Calculations on Al5P3As2 (space group I-4m2) with DFT-PBEsol yield an average volume per atom of 21 Å3/atom. As measured, unstrained AsLa (Fm-3m) has a volume of 28.72 Å³/atom (diffraction). With PBE+D4, we obtain for NaCl-type AsLa (-0.5% equibiaxial strain in (110)) an average volume per atom of 29 Å3/atom. Calculations on Sc2LaAlO6 (space group R3) (at 6 GPa) with DFT-PBE yield an average volume per atom of 12 Å3/atom. With MACE-MPA-0 (machine-learned potential), we obtain for CdO<sub>3</sub>Sn (space group C2/m) (-2% equibiaxial strain in (001)) an average volume per atom of 14 Å3/atom. Calculations on CCdSSi (space group P3m1) (-1% strain applied along the [0001] axis) with DFT-PBEsol yield an average volume per atom of 15 Å3/atom. With DFT-r2SCAN, we obtain for As<sub>2</sub>In<sub>4</sub>NP (space group P1) (P1-ordered, unlike-pair fraction 50%) an average volume per atom of 24 Å3/atom. Experimentally, Ta (P-421m) has a volume of 18.34 Å³/atom (diffraction). With WC, we obtain for hexagonal close-packed Ta an average volume per atom of 18 Å3/atom. With DFT (LDA), we obtain for WMoSe4 (space group P-6m2) an average volume per atom of 19 Å3/atom.